According to r²SCAN, Cu₄Mg₂CaSr (P4/mmm, no. 123) has a volume of 19.7 Å^3/atom.
According to r2SCAN+D4, 2H-cuprous aluminate (P6₃/mmc, no. 194) has an effective mass of electrons of 0.71 m0.
At the HSE06 level, Sn₂Cr (Fddd, no. 70) shows a volume of 18.7 Å^3/atom. In experiments on Sn2Cr (Fddd), the volume is 19.68 Å³/atom (diffraction).
At the SCAN level, InGeTe₂ (P4/mmm, no. 123) shows a theoretical VBM–CBM gap of 0.00 eV.
According to PBEsol, FeZrYGe₂ (C2/m, no. 12) has an electronic DOS in a window of about ±0.2 eV centered on the Fermi energy of 0.702 states/eV per atom.
According to LDA, Cd₂SiO₄ (cadmium orthosilicate) (Pbam, no. 55) (remark: doubtful: it includes the strain energy of another functional's geometry) has a formation energy of -2.06 eV atom⁻¹.
According to rev-vdW-DF2, Ni₂FeV (P4/mmm, no. 123) (remark: doubtful) has a total magnetic moment per atom of 0.22 Bohr magnetons per atom.
At the BEEF-vdW level, Ru₂MoNb₃ (P4/mmm, no. 123) shows a K0 of 223 GPa.
At the PBEsol level, Al₄Ga₂N₃As₃ (Cm, no. 8) (-2% uniaxial strain parallel to [010]) shows a volume of 15.8 Å^3/atom.
At the GFN1-xTB (tight binding) level, Pb₆SSeTe₄ (Cm, no. 8) shows a K0 of 74 GPa.
According to LDA, molybdenum(VI) oxide-II (P2₁/m, no. 11) (under +3% shear between [100] and [010]) (remark: doubtful) has an effective mass of electrons of 1.06 m0.
At the r²SCAN level, Zr₃CdN (Cmcm, no. 63) shows a K0 of 130 GPa.